Computed values

* Co3 Fe1 (111) (space group Pm-3m), 4.0 Å thin film: GGA-PBEsol DOS spin polarization near EF -79.52 %, max. atomic spin moment ms 2.665 Bohr magnetons
* In2MnFeO6 (space group P-6m2), neutral O vacancy (next to 3 Mn), 30-atom cell: GGA-PBE DOS spin polarization near EF -48.71 %, net spin magnetic moment per cell 25.55 Bohr magnetons, max. atomic spin moment ms 3.920 Bohr magnetons
* nickel(II) oxide (space group I4/mmm), ε_biaxial = +2.4%, strain plane (001): GGA-PBE (remark: not the ground state) DOS spin polarization near EF -16.91 %, max. atomic spin moment ms 1.451 Bohr magnetons [measured: unstrained NiO (rhombohedrally distorted rocksalt, antiferromagnetic, Fm-3m): ordered moment = 1.9 μB (for Ni, 7.7 K, neutron powder diffraction)]
* B2 HfCo (110) (space group Pm-3m), 8.9 Å thin film: PW91 (remark: doubtful) DOS spin polarization near EF 11.15 %
* CoFe (space group P-6m2), (11-20) surface, 6.2 Å film: r²SCAN (remark: doubtful) DOS spin polarization near EF -54.92 %
* manganese disulfide (space group Pa-3): GGA-PBE DOS spin polarization near EF -94.71 %, max. atomic spin moment ms 1.101 Bohr magnetons [measured: MnS2 (pyrite, Pa-3): ordered moment = 5 μB (for Mn)]
* double perovskite Ba2MnMoO6: r²SCAN (remark: doubtful: the average over energy may be far from the value at the Fermi level itself, and can even change the other way) DOS spin polarization near EF 30.67 %
* FePd (space group R-3m), (11-20) surface, 9.5 Å film: revPBE (remark: doubtful) DOS spin polarization near EF -59.49 %